Calculated properties

As measured, GaSe (P63/mmc) has a volume of 24.13 Å³/atom (diffraction). Calculations on monoclinic GaSe (space group C2/m) with PET-OMAD-S+D3(BJ) (machine-learned potential) yield a volume of 23 Å³/atom. Calculations on monoclinic Pd2La2Mg3 (100) (space group C2/m) (9.6 Å film) with rev-vdW-DF2 yield a density of states within about 0.2 eV of the Fermi level of 0.747 states/eV per atom. Experimentally, AlLaO3 (R-3c) has a band gap of 5.6 eV (single crystal, optical measurement). With CAM-B3LYP, we obtain for rhombohedral AlLaO3 (space group R-3c) a computed widest gap near the Fermi level of 8.608 eV and a computed gap between filled and empty levels of 8.608 eV. With HSE06, we obtain for monoclinic Cd4Mg2SeS4Te (space group Cm) a mean distance from Se to its 4 nearest neighbours of 2.631 Å and a mean distance from S to its 4 nearest neighbours of 2.543 Å. With r2SCAN+rVV10, we obtain for a neutral Hf-on-Sb antisite (next to 3 Hf and 3 Zr) in HfZr3Sb2As2 (space group P3m1) (32-atom cell, from the pure elements) a formation energy of 5.1 eV. With HSE06, we obtain for tetragonal SnNi6Se2 (100) (space group I4mm) (3.6 Å film) a work function of 4.6 eV. Calculations on tetragonal Ti4N3 (100) (space group I4/mmm) (10.4 Å film) with HISS yield a density of states within about 0.2 eV of the Fermi level of 0.395 states/eV per atom. Calculations on C substituting for B (3-fold site) in Ti3B4 (space group C2/m) (1 in 20) with PBEsol yield a density of states within about 0.4 eV of the Fermi level of 0.387 states/eV per atom. With MACE-MPA-0 (machine-learned potential), we obtain for monoclinic Ag5Pt7 (space group C2/m) a formation energy of 0.0 eV/atom. With r2SCAN, we obtain for a neutral Al vacancy defect in tetragonal Al2CoLaMg (space group P4/mmm) (30-atom cell) a mean outward shift of the defect site's first shell of neighbours of -0.004 Å and a largest shift of a host atom of 0.186 Å. Calculations on a Si dopant on a Ge site (4-fold site) in orthorhombic Zn4CuCa2Ge3 (space group C222) (1 in 9) with r2SCAN yield a substitution energy of 0.1 eV. Calculations on a Mo dopant on a vanadium site in orthorhombic V2NbC (space group Cmcm) (1 in 12) with HSE06 yield a density of states within about 0.4 eV of the Fermi level of 0.300 states/eV per atom. Calculations on NbSe4 (space group C2/c) with HSE06 (remark: doubtful: the cell's symmetry or starting geometry may have kept it from a lower structure) yield a density of states within about 0.4 eV of the Fermi level of 0.192 states/eV per atom. Calculations on monoclinic ordered Sr0.25Ca0.75HfO3 (space group Pm) with r2SCAN yield a computed widest gap near the Fermi level of 4.972 eV and a computed gap between filled and empty levels of 4.972 eV. With vdW-DF3-opt1, we obtain for a Sb dopant on an As site (site 4 of 4) in tetragonal Ga6InAs7 (space group I-4m2) (1 in 35) (remark: doubtful: it includes the strain energy of another functional's geometry) a substitution energy of 0.5 eV. Calculations on a neutral Ni vacancy in MgNiSi (space group I4/mmm) (30-atom cell, from the pure elements) with r2SCAN yield a formation energy of 1.2 eV. With BEEF-vdW, we obtain for orthorhombic Co3IrRu (010) (space group Imm2) (7.1 Å film) a work function of 5.1 eV. With PET-OMAD-S (machine-learned potential), we obtain for MAX-phase AlHf2C (11-20) (4.9 Å film) a surface energy of 2.4 J/m2. Calculations on rhombohedral ordered Hf0.25Ti0.75S2 (space group R-3m) with MACE-MPA-0 (machine-learned potential) yield an elastic Debye temperature of 319.1 K. With r2SCAN, we obtain for Ba2GaSnAs (space group P21/m) a shortest distance between two atoms of 2.386 Å. Calculations on monoclinic HfSnK2Se4 (space group P2/m) with r2SCAN yield a computed widest gap near the Fermi level of 0.218 eV and a computed gap between filled and empty levels of 0.218 eV. With r2SCAN+D4, we obtain for chalcopyrite CdSiP2 (110) (6.0 Å film) an ionization energy of 5.5 eV. Calculations on the (110) surface of Ir3Rh2 (space group I4/mmm) (3.8 Å film) with vdW-DF yield a work function of 5.3 eV. Calculations on monoclinic RuSbAs (001) (space group P21/c) (11.4 Å film) with PBEsol yield a work function of 4.6 eV. With HSE06, we obtain for tetragonal Ni2CoV2Si4 (100) (space group I4mm) (3.8 Å film) a density of states within about 0.2 eV of the Fermi level of 0.350 states/eV per atom. With PET-OMAD-S (machine-learned potential), we obtain for the (110) surface of Cu2HgSiS2Se2 (space group Fmm2) (8.3 Å film) a surface energy of 0.6 J/m2. With LDA, we obtain for Sn substituting for Si in Y4SiPTe2 (space group P2/m) (1 in 4) (remark: doubtful: it includes the strain energy of another functional's geometry) a substitution energy of 0.4 eV. Measurements on Cu3Au (Pm-3m) find a volume of 13.08 Å³/atom (diffraction). With EAM (force field), we obtain for tetragonal Cu3Au (space group I4/mmm) a volume of 13 Å³/atom. Calculations on trigonal In2AgNi2 (0001) (space group P-3m1) (10.4 Å film) with r2SCAN yield a surface energy of 1.1 J/m2. With MACE-MPA-0 (machine-learned potential), we obtain for SrZn2Sb2O8 (space group P-3) a formation energy of -1.7 eV/atom. Calculations on orthorhombic CV2 (110) (space group Pbcn) (7.1 Å film) with HSEsol (remark: doubtful: it includes the strain energy of another functional's geometry) yield a surface energy of 3.6 J/m2. Calculations on monoclinic Bi3Sc6Te2S (space group C2/m) with r2SCAN+SOC (remark: doubtful: it includes the strain energy of another functional's geometry) yield an energy of mixing from Sc2BiTe and Sc2BiS in the R-3m structure of 16.60 meV/atom.